r²SCAN predicts that monoclinic InAlPAs (#8) has a mean atomic volume of 24.2 A^3/atom.
r²SCAN predicts that rhombohedral Mg4Ge3Se5Te2 (#160) (-2% biaxial strain in the (0001) plane) has a mean atomic volume of 22.2 A^3/atom.
MACE-MPA-0 (machine-learned potential) gives monoclinic La3Al4Ge2 (#12) a bulk modulus K of 68 GPa.
WC predicts that monoclinic PbLaAgSe3 (#11) (on the lattice of BaLaAgSe3) has a calculated VBM–CBM gap of 0.96 eV.
r2SCAN+D3(BJ) gives LuBiO4 (I41/a) a mean atomic volume of 12.6 A^3/atom.
rSCAN predicts that cubic SrPbGe2O6 (#225) (+1.5% uniaxial strain along [111], other dimensions held) has a calculated direct band gap of 0.565 eV.
evGW0@r2SCAN gives monoclinic Ag4C4N4Te3S (#6) (+4.5% biaxial strain in the (001) plane, other dimensions held) an onset energy of strong light absorption (abs. coeff. 10/μm) of 3.732 eV, a 589 nm reflectivity of 12.21 %, a n at 589 nm of 2.074, a n at 193 nm of 1.938 and an optical constant k at λ = 193 nm of 1.588.
r2SCAN+rVV10 gives monoclinic Nb2Re2S7Te (#6) (+1.5% uniaxial strain along [010]) an electron effective mass m* of 2.38 m_0.
GGA-PBEsol predicts that CaGa4O7 (C2/c) (+1.5% uniaxial strain along [010]) has a mean atomic volume of 13.6 A^3/atom. Experiment gives unstrained CaGa4O7 (C2/c) a volume of 13.36 Å³/atom (diffraction).
r2SCAN+D3(BJ) gives 1T-TiS2 (P-3m1) (remark: doubtful: the gap is so narrow that the bands may be crossed or inverted) a calculated VBM–CBM gap of 0.14 eV. In the lab, it shows a band gap of 0.3 eV (give or take 0.1, an indirect gap, at an unstated temperature, by angle-resolved photoemission, on a nearly stoichiometric sample).
MACE-MPA-0 (machine-learned potential) gives tetragonal Cr8Co (#139) a ΔHf of 0.07 eV per atom.
r²SCAN gives tetragonal PuFe2Si2 (#139) (remark: not the ground state; doubtful: it relaxed to a cell whose proportions differ from the given one's by over 8%) a ΔHf of -0.45 eV per atom.